crystal  space group  system  method  remark  result  lab value
Mn2Rh2H  Cmce  (001) surface  DFT-r2SCAN  -  γ_surf 1.56 J/m2  -
CoB  Pnma  -  DFT-r2SCAN  -  atomic volume 7.5 Å³ per atom  volume = 7.86 Å³/atom (diffraction)
Li₃WO₅H(10-1) slab  No. 2  -  DFT-r2SCAN  -  γ_surf 0.54 J/m2  -
LiCuMgCrO4  P2/m  -  r2SCAN+U  the magnetic order is undecided  net magnetization 0.25 μ_B/atom  -
NiTi₅Sb₂  No. 140  -  DFT-PBEsol  -  net magnetization 0.00 μ_B/atom  -
Sn2P2S6  Pc  -  DFT-r2SCAN  -  shear modulus 10 GPa; Young's modulus E 25 GPa  -
SnGaV₂  No. 225  -  DFT-r2SCAN  -  formation energy per atom -0.07 eV per atom  -
disilicon dinitride oxide (Si₂ON₂)  No. 36  -  DFT-HSE06  -  calculated bandgap 6.60 eV  -
Co6Rh4Pd9Sn  P4/mmm  -  DFT-r2SCAN  -  shear modulus 69 GPa; Young's modulus E 185 GPa  -
wolframite-type scandium orthotantalate  No. 13  -  DFT-r2SCAN  -  theoretical density 6.89 g/cm³; energy relative to the most stable decomposition products -71 meV atom⁻¹; cohesive energy per atom 7.37 eV per atom  -
InVO4  P21/c  -  DFT-r2SCAN  -  theoretical density 5.61 g/cm³; energy relative to the most stable decomposition products 55 meV atom⁻¹; cohesive energy per atom 5.28 eV per atom  InVO4 (phase not stated): density = 4.61 g/cm³ (crystalline phase)
Al₃MnGe  No. 25  -  DFT-r2SCAN  -  net magnetization 0.00 μ_B/atom  -
Ge2TaSe4  P3  -  r2SCAN+rVV10  -  net magnetization 0.00 μ_B/atom  -
YPd3Bi3  P3m1  -  r2SCAN+rVV10  -  net magnetization 0.00 μ_B/atom  -
IrSr₂O₅  No. 14  -  DFT-r2SCAN  -  formation energy per atom -2.07 eV per atom  -
NiGaO3  Imma  -  r2SCAN+U  -  calculated bandgap 0.00 eV  -